First-principles data

formula; symmetry; case; theory; mean atomic volume [Å3/atom]; experimental value
MgCN2; C2/m; -; PBEsol; 10.8; -
Cu; -; -1.6% biaxial strain in the (001) plane; GFN1-xTB (tight binding); 13.9; unstrained Cu (Fm-3m): volume 11.50 Å³/atom (diffraction)
CuWMoAl; F-43m; -; PBEsol; 14.4; -
AsB2N; P-4m2, #115; +2% biaxial strain in the (001) plane; GFN1-xTB (tight binding); 9.8; -
LiPN2; I-42d; at 15 GPa; PET-OMat-S (machine-learned potential); 8.6; LiPN2 (I-42d) at ambient pressure: volume 9.31 Å³/atom (diffraction)
C15 Laves phase TaV2; -; at 6 GPa; r2SCAN; 14.5; TaV2 (Fd-3m) at ambient pressure: volume 15.29 Å³/atom (diffraction)
Pd; -; -; PBEsol; 14.5; volume 14.71 Å³/atom (diffraction)
Ge3Si; P-4m2; +3% uniaxial strain along [001]; Tersoff (force field); 22.2; -
AsBaCu; P-6m2, #187; -; MS2; 24.7; -
B11 AgZr; P4/nmm, #129; at 12 GPa; r2SCAN; 18.3; AgZr (P4/nmm) at ambient pressure: volume 19.85 Å³/atom (diffraction)
Li8O3Se; Pm-3m, #221; -; PET-OMAD-S+D3(BJ) (machine-learned potential); 9.7; -
γ-GeMg2O4; -; +1.5% biaxial strain in the (001) plane; rigid-ion Morse (force field); 10.5; unstrained GeMg2O4 (Fd-3m): volume 10.01 Å³/atom (diffraction)
rocksalt BrRb; -; -; LDA; 37.0; volume 40.65 Å³/atom (diffraction)
BaMg2Sb2; P-3m1, #164; at 3 GPa; LAK; 31.4; BaMg2Sb2 (P-3m1) at ambient pressure: volume 31.92 Å³/atom (diffraction)
CdPbSe2; R-3m, #166; -; PET-OMAD-S (machine-learned potential); 25.2; -
D022 TiAl3; I4/mmm; at 1.5 GPa; PET-OMAD-S (machine-learned potential); 15.4; -